First-principles data

When Cs<sub>2</sub>InBiBr<sub>6</sub> [Fm-3m] (biaxial ε<sub>∥</sub> = -1%, (001) plane) is calculated with hybrid DFT (HSE06), the cell volume per atom is 41.5 Å³/atom.
We ran DFT (r2SCAN) on IrAl<sub>8</sub> [I4/mmm] (biaxial ε<sub>∥</sub> = -2.25%, (110) plane) and found that its cell volume per atom is 14.8 Å³/atom.
We ran rVV10 on C<sub>18</sub>H<sub>16</sub>N<sub>2</sub>O<sub>4</sub> [P-1] and found that its cell volume per atom is 9.3 Å³/atom. Experiment gives it a volume of 9.92 Å³/atom (293 K, diffraction).
We ran DFT (PBEsol) on Ruddlesden–Popper Sr<sub>3</sub>V<sub>2</sub>O<sub>7</sub> (under 4.5 GPa) (remark: doubtful) and found that its cell volume per atom is 11.8 Å³/atom.
We ran DFT (PBEsol) on Co21Ga2B6 [Fm-3m] (at 8 GPa) and found that its cell volume per atom is 9.3 Å³/atom.
We ran hybrid DFT (HSE06) on Rb<sub>2</sub>K<sub>2</sub>AuBr<sub>2</sub>Cl [P2/m] (biaxial ε<sub>∥</sub> = +3.6%, (001) plane) and found that its cell volume per atom is 40.5 Å³/atom.
We ran DFT (r2SCAN) on Sr<sub>2</sub>Ag<sub>2</sub>PSb [P-6m2] (biaxial ε<sub>∥</sub> = +3%, (10-10) plane) and found that its cell volume per atom is 27.2 Å³/atom.
We ran PET-OMat-S (machine-learned potential) on YScAlIn3Te6 [C2] (C2 order with 53% unlike pairs) and found that its cell volume per atom is 31.3 Å³/atom.
When PdWS<sub>2</sub>Se<sub>2</sub> [P-3m1] is calculated with vdW-DF3-opt1, the cell volume per atom is 19.2 Å³/atom.
When Fe<sub>3</sub>Pt<sub>2</sub>Pd<sub>3</sub> [P-4m2] is calculated with DFT (PBEsol), the cell volume per atom is 13.7 Å³/atom.
When hcp indium [P6<sub>3</sub>/mmc] is calculated with SevenNet-l3i5 (machine-learned potential) (remark: doubtful: it relaxed to a cell whose proportions differ from the given one's by over 8%), the cell volume per atom is 27.8 Å³/atom. Experimentally, In (I4/mmm) has a volume of 25.49 Å³/atom (diffraction).
We ran optPBE-vdW on NiAuPd3Ag [P-6m2] and found that its cell volume per atom is 16.0 Å³/atom.